Calculated properties

diamond-cubic Ge was studied in LDA, where its isotropic Poisson ratio (VRH) equals 0.218, its longitudinal wave velocity of the polycrystalline aggregate equals 4.995 km/s, its polycrystalline transverse sound velocity equals 2.999 km/s and its θ_D from elastic constants equals 348.4 K. In the lab, it shows a Poisson's ratio of 0.278 (diamond cubic, 125 to 375 K), a longitudinal speed of sound of 5400 m/s (low frequency), a transverse speed of sound of 3.18 km/s (298 K, quasi-isotropic) and a Debye temperature of 366 K (calorimetric, low-temperature limit). Within PBEsol, LiBeIrCu [F-43m] is found to have an isotropic Poisson ratio (VRH) of 0.305, a longitudinal wave velocity of the polycrystalline aggregate of 4.866 km/s, a polycrystalline transverse sound velocity of 2.579 km/s and a θ_D from elastic constants of 389.9 K. ThP [Pm-3m, #221] was studied in r²SCAN, where its isotropic Poisson ratio (VRH) equals 0.338, its longitudinal wave velocity of the polycrystalline aggregate equals 4.095 km/s, its polycrystalline transverse sound velocity equals 2.025 km/s and its θ_D from elastic constants equals 239.6 K. face-centered cubic Pd was studied in PBE, where its isotropic Poisson ratio (VRH) equals 0.385, its longitudinal wave velocity of the polycrystalline aggregate equals 4.416 km/s, its polycrystalline transverse sound velocity equals 1.911 km/s and its θ_D from elastic constants equals 258.9 K. Measurements on it find a Poisson's ratio of 0.39 (polycrystal, 295 K), a longitudinal speed of sound of 4540 m/s (fcc, 293 K), a transverse speed of sound of 1.958 km/s (298 K, quasi-isotropic) and a Debye temperature of 271 K (compiled low-temperature limit). Sr₃ZrTiRuO₉ [P3m1, #156] was studied in PBEsol, where its isotropic Poisson ratio (VRH) equals 0.274, its longitudinal wave velocity of the polycrystalline aggregate equals 7.341 km/s, its polycrystalline transverse sound velocity equals 4.098 km/s and its θ_D from elastic constants equals 584.9 K. Zn₂Ni₂TiSiO₈ [Imm2, #44] was studied in PBEsol, where its isotropic Poisson ratio (VRH) equals 0.349, its longitudinal wave velocity of the polycrystalline aggregate equals 7.264 km/s, its polycrystalline transverse sound velocity equals 3.494 km/s and its θ_D from elastic constants equals 544.4 K. MgCr₂Se₄ [Fd-3m, #227] was studied in PBEsol, where its isotropic Poisson ratio (VRH) equals 0.351, its longitudinal wave velocity of the polycrystalline aggregate equals 4.608 km/s, its polycrystalline transverse sound velocity equals 2.209 km/s and its θ_D from elastic constants equals 266.8 K. Within PBEsol, CsCl-type ScRu is found to have an isotropic Poisson ratio (VRH) of 0.336, a longitudinal wave velocity of the polycrystalline aggregate of 5.526 km/s, a polycrystalline transverse sound velocity of 2.748 km/s and a θ_D from elastic constants of 365.3 K. Within PBE, Cr₃Mo [Fm-3m, #225] is found to have an isotropic Poisson ratio (VRH) of 0.303, a longitudinal wave velocity of the polycrystalline aggregate of 7.031 km/s, a polycrystalline transverse sound velocity of 3.737 km/s and a θ_D from elastic constants of 533.4 K. Within PBEsol, zinc-blende SnGe is found to have an isotropic Poisson ratio (VRH) of 0.253, a longitudinal wave velocity of the polycrystalline aggregate of 4.107 km/s, a polycrystalline transverse sound velocity of 2.361 km/s and a θ_D from elastic constants of 255.3 K. Within PBEsol, Li2Ga2SiGe [P-4m2] (remark: doubtful) is found to have an isotropic Poisson ratio (VRH) of 0.215. Within MACE-MPA-0 (machine-learned potential), KInGa₂ [Fm-3m, #225] is found to have an isotropic Poisson ratio (VRH) of 0.398, a longitudinal wave velocity of the polycrystalline aggregate of 2.570 km/s, a polycrystalline transverse sound velocity of 1.059 km/s and a θ_D from elastic constants of 121.8 K. Within PBE, bcc K is found to have an isotropic Poisson ratio (VRH) of 0.322. Experiment gives it a Poisson's ratio of 0.35 (bcc, polycrystal, derived from measured elastic moduli). delta-HfN was studied in PBE, where its isotropic Poisson ratio (VRH) equals 0.259, its longitudinal wave velocity of the polycrystalline aggregate equals 5.916 km/s, its polycrystalline transverse sound velocity equals 3.375 km/s and its θ_D from elastic constants equals 491.7 K. In the lab, HfN (Fm-3m) shows a Poisson's ratio of 0.25 (cubic) and a Debye temperature of 421 K (B1, calorimetric, computed per mole of metal atoms, not per mole of all atoms, low-temperature specific heat). Zn₂HfO₄ [Fd-3m, #227] was studied in PBEsol, where its isotropic Poisson ratio (VRH) equals 0.374, its longitudinal wave velocity of the polycrystalline aggregate equals 5.546 km/s, its polycrystalline transverse sound velocity equals 2.488 km/s and its θ_D from elastic constants equals 369.6 K. Within PBE, MnCo₃ [Pmmm, #47] is found to have an isotropic Poisson ratio (VRH) of 0.243, a longitudinal wave velocity of the polycrystalline aggregate of 6.069 km/s, a polycrystalline transverse sound velocity of 3.538 km/s and a θ_D from elastic constants of 529.9 K.